With PBE+U, we obtain for Ba₂CaMn₃O₆ in Fmmm, #69 a largest spin moment on one atom of 4.450 μB. With GGA-PBEsol, we obtain for Ti₃Mn₃InSb in Amm2, #38 (remark: doubtful) a longest distance from Ti to its first shell of neighbours of 3.166 Å. With GGA-PBEsol, we obtain for Co₂Si in P6₃/mmc, #194 (under an applied pressure of 6 GPa) a density of states within about 0.2 eV of the Fermi level of 0.858 states/eV per atom. With GGA-PBEsol, we obtain for trigonal Mg₃As₂ (under biaxial strain of -2% in the (10-10) plane) a hole mass (harmonic mean over directions) of 0.168 m_e, an energy relative to the unstrained cell of 4.928 meV/atom and a mean in-plane stress, positive in tension of -1.899 GPa. Calculations on In2GaPSb2 in I-4m2 (-2% uniaxial strain along [001]) with r²SCAN (remark: without LO-TO splitting) yield a top optical phonon of 288 cm-1. Calculations on SrCuN in P63/mmc with GGA-PBE yield a shear modulus (Hill average) of 40.43 GPa, a Young's modulus (Hill average) of 104.4 GPa, an elastic constant C11 of 142.8 GPa, an elastic constant C12 of 77.97 GPa, an elastic constant C13 of 44.01 GPa and an elastic constant C33 of 136.0 GPa. With GGA-PBEsol, we obtain for LiSb₂ in Cmcm, #63 (under biaxial strain of -0.75% in the (100) plane) a volume of 23 Å³/atom. Calculations on MnV3F14 in C2/m with PBE+U yield a lattice constant a of 10.18 Å, a lattice constant b of 10.98 Å, a lattice constant c of 6.849 Å and a β of the conventional cell of 130.6 °. Calculations on 6H-GeC in P6₃mc, #186 (P63mc configuration 1 prior to optimization) with PET-MAD-S 1.6+D3(BJ) (machine-learned potential) yield a volume of 12 Å³/atom. With LAK, we obtain for Ga₂Te₅ in I4/m, #87 a mean electron mass of 0.24 m_e. Calculations on MgPdMnO₄ in Imma, #74 with PBE+U yield a net moment of 0.0 μB/atom. With PET-OMat-S+D3(BJ) (machine-learned potential), we obtain for Ba₂ZrPbO₆ in P4/mmm, #123 (uniaxial [110] strain of -2%) an energy relative to the unstrained cell of 3.787 meV/atom and a uniaxial stress, positive in tension of -3.946 GPa. Calculations on MnP in Pnma, #62 with GGA-PBEsol (remark: doubtful: the cells may be in different spin or electronic states, so their differences needn't come from the stated change) yield a volume of 11 Å³/atom. In the lab, it shows a volume of 12.34 Å³/atom (diffraction). With PET-OMat-S (machine-learned potential), we obtain for ScAlO₃ in R-3c, #167 (under an applied pressure of 5 GPa) a volume of 9 Å³/atom. Experimentally, ScAlO3 (Pnma) at ambient pressure has a volume of 9.30 Å³/atom (293 K, diffraction). With GGA-PBE, we obtain for Ti2Ta2Co2C in I-4m2 a net moment of 0.0 μB/atom. With PET-OMAD-S (machine-learned potential), we obtain for ordered Sn₀.₁₂₅Si₀.₈₇₅ in Cm, #8 (uniaxial [100] strain of +1.5%) a volume of 22 Å³/atom. With mBJ, we obtain for MnI₂ in C2/m, #12 (uniaxial strain ∥ [010]: +3.6%, transverse dimensions constant) a net moment of 0.0 μB/atom. Calculations on CoNi₃Ge₈ in P4/mmm, #123 (using the CoNi₃Si₈ cell parameters) with GGA-PBE yield a density of states within about 0.4 eV of the Fermi level of 0.255 states/eV per atom. Calculations on CuSbS2 in R3m with r²SCAN yield a volume of 22 Å³/atom. In experiments on CuSbS2 (Pnma), the volume is 20.69 Å³/atom (diffraction). Calculations on TaMoC₂ in P4/mmm, #123 with MACE-MPA-0 (machine-learned potential) yield an energy of formation of -0.2 eV/atom. With SevenNet-l3i5 (machine-learned potential), we obtain for PbGe in P6₃mc, #186 a shear modulus (Hill average) of 4.13 GPa, a Young's modulus (Hill average) of 11.91 GPa, an elastic constant C11 of 39.66 GPa, an elastic constant C12 of 30.07 GPa, an elastic constant C13 of 31.43 GPa and an elastic constant C33 of 36.30 GPa. Calculations on Pb₃ZrTi₂O₉ in P4/mmm, #123 with GGA-PBEsol yield a mean electron mass of 0.72 m_e. Calculations on monoclinic double perovskite Sr₂CoWO₆ with r²SCAN yield a largest spin moment on one atom of 2.710 μB. In experiments on it, the ordered moment is 2.35 μB (powder, for Co, 4 K, neutron diffraction). Calculations on MoMnO₄ in Cmmm, #65 with GGA-PBE yield a net moment of 0.7 μB/atom.